Benchmark for LiBeAs (P4/nmm)

Lattice constant a. Calculations give 3.682 Å with DFT-LDA, 3.752 Å with DFT (PBE), 3.717 Å with DFT (PBEsol) and 3.74 Å with r2SCAN meta-GGA. Measurements give 3.749 Å (diffraction).

Volume. Calculations give 14.24 Å³/atom with WC, 14.32 Å³/atom with rev-vdW-DF2, 14.51 Å³/atom with DFT (PBE), 14.55 Å³/atom with SevenNet-0 (machine-learned potential), 14.1 Å³/atom with PET-OMAD-S (machine-learned potential), 14.51 Å³/atom with rSCAN, 14.42 Å³/atom with r2SCAN meta-GGA, 14.34 Å³/atom with PET-MAD-S 1.6 (machine-learned potential), 14 Å³/atom with r2SCAN+D3(BJ), 13.66 Å³/atom with DFT-LDA, 14.44 Å³/atom with the RPA on the volume (on r2SCAN's orbitals), 14.29 Å³/atom with HSE06 hybrid DFT, 14.69 Å³/atom with MS-B86bl and 14.17 Å³/atom with DFT (PBEsol). Measurements give 14.57 Å³/atom (diffraction).

Density. Calculations give 3.49 g/cm³ with r2SCANh, 3.55 g/cm³ with DFT (PBEsol), 3.52 g/cm³ with r2SCAN+rVV10, 3.51 g/cm³ with rev-vdW-DF2, 3.52 g/cm³ with HSE06 hybrid DFT, 3.49 g/cm³ with r2SCAN meta-GGA, 3.57 g/cm³ with HSEsol, 3.651 g/cm³ with DFT-LDA and 3.466 g/cm³ with DFT (PBE). Experiment gives 3.41 g/cm³ (ZrSiS type, single crystal).